{"formula": "tetragonal FeS", "case": "lattice fixed to that of FeSe", "experiment": "unstrained FeS (troilite, P-62c): bulk modulus 82 GPa (single crystal, 298 K, DAC XRD compression)", "xc": "rVV10", "remark": "doubtful", "K0 [GPa]": 22}
{"formula": "trigonal Ta2Mo4CN5", "sg": "P3m1", "xc": "GGA-PBEsol", "calculated bandgap energy [eV]": 0.00}
{"formula": "hexagonal ordered In0.5Ga0.5P", "sg": "P6_3mc", "case": "2 GPa", "xc": "GGA-PBEsol", "average volume per atom [A^3/atom]": 20.6}
{"formula": "rhombohedral ordered AgTa0.5Nb0.5O3", "sg": "R3", "case": "+2% equibiaxial strain in (11-20)", "xc": "GGA-PBE", "strain energy per atom [meV/atom]": 5.494, "avg. in-plane stress (+ = tension) [GPa]": 3.647}
{"formula": "monoclinic Ba2SrTi3O9", "sg": "Pm", "case": "+2.4% equibiaxial strain in (001)", "xc": "WC", "conduction-band effective mass [m_e]": 0.61}
{"formula": "monoclinic BiSb3S2Te4", "sg": "Cm", "case": "uniaxial strain ε = +1.6% along [100]", "xc": "PBE+D3(BJ)", "strain energy per atom [meV/atom]": 0.725, "σ (uniaxial, tension positive) [GPa]": 0.506}
{"formula": "diamond cubic Sn", "experiment": "a = 6.504 Å (diamond), density 5.769 g/cm³ (gray, cubic, 298 K)", "xc": "GGA-PBEsol", "unit-cell edge length a [Å]": 6.542, "crystal density [g/cc]": 5.633, "nearest-neighbor distance averaged over all atoms [Å]": 2.833, "shortest Sn–X distance (X any atom) [Å]": 2.833}
{"formula": "NbNiSi", "sg": "F-43m", "xc": "GGA-PBE", "average volume per atom [A^3/atom]": 15.2}
{"formula": "tetragonal Fe7Co4Pt3", "sg": "P4/mmm", "xc": "GGA-PBE", "E_form [eV/atom]": -0.12}
{"formula": "fluorite CdF2", "experiment": "optical gap 8.0 eV (reflection spectroscopy)", "xc": "AM05", "calculated bandgap energy [eV]": 2.85}
{"formula": "monoclinic ordered ZnS0.25Se0.5Te0.25", "sg": "Cm", "xc": "r²SCAN", "E_form [eV/atom]": -0.78}
{"formula": "alpha-Sr3P2O8", "sg": "R-3m", "experiment": "bulk modulus 89.5 GPa (powder, room-temperature synchrotron XRD in multianvil press to 20 GPa)", "xc": "PET-MAD-S 1.6 (machine-learned potential)", "K0 [GPa]": 97}
{"formula": "rhombohedral ScAlO3", "sg": "R3m", "xc": "HSE", "calculated direct gap Eg,dir [eV]": 4.894}
{"formula": "FeNi2O4", "sg": "Fd-3m", "case": "-0.75% biaxial strain in the (001) plane", "xc": "GGA-PBEsol", "remark": "doubtful", "calculated bandgap energy [eV]": 0.00}
{"formula": "cubic SrSnHfTiO6", "sg": "F-43m", "xc": "MACE-MPA-0 (machine-learned potential)", "average volume per atom [A^3/atom]": 13.2}
{"formula": "cubic Ta", "sg": "Fm-3m", "experiment": "Ta (P-421m): volume 18.44 Å³/atom (295 K, diffraction)", "xc": "r²SCAN", "average volume per atom [A^3/atom]": 18.7}